HgMnSSe in R3m, in the unit cell of CdMnSSe
functional: r2SCAN
magnetic moment: 0.00 Bohr magnetons per atom

lanthanum yttrium iron oxide (LaYFe2O6) in Pmc21
functional: r2SCAN
magnetic moment: 0.00 Bohr magnetons per atom

MnCoPtNi intermetallic in Pmmm, +1.5% (001) biaxial strain
functional: LDA
magnetic moment: 1.04 Bohr magnetons per atom

strontium cobalt vanadium oxide (Sr2CoVO6) in P4/mmm, P = 4 GPa
functional: LDA
remark: doubtful
magnetic moment: 0.18 Bohr magnetons per atom

magnesium nickel iron oxide (MgNiFe4O8) in R3m, -2.4% (0001) biaxial strain
functional: r2SCAN
remark: not the ground state
magnetic moment: 1.57 Bohr magnetons per atom
measured: MgNiFe4O8 (alloy, Fd-3m): saturation moment per atom 0.2132 μB (nanostructure, 5 K, SQUID saturation magnetization)

vanadium tantalum molybdenum oxide (V2TaMoO8) in Cmmm
functional: PBE
magnetic moment: 0.39 Bohr magnetons per atom

lanthanum silver cobalt germanide (LaAgCoGe2) in I-4m2, in the unit cell of LaCuCoGe2
functional: RPBE
magnetic moment: 0.25 Bohr magnetons per atom

FeC2N2S2 in P-1, -0.8% (001) biaxial strain
functional: rVV10
magnetic moment: 0.00 Bohr magnetons per atom

FePtPdNi intermetallic in Pmmm, -0.75% (010) biaxial strain
functional: LDA
magnetic moment: 1.14 Bohr magnetons per atom

WCrSiN in Pmm2, in the unit cell of WMoSiN
functional: LDA
magnetic moment: 0.05 Bohr magnetons per atom

FeRhNiAl intermetallic in Pmmm
functional: PBE
magnetic moment: 0.93 Bohr magnetons per atom

manganese indium oxide (MnInO3) in R3m
functional: PBEsol
remark: not the ground state
magnetic moment: 0.74 Bohr magnetons per atom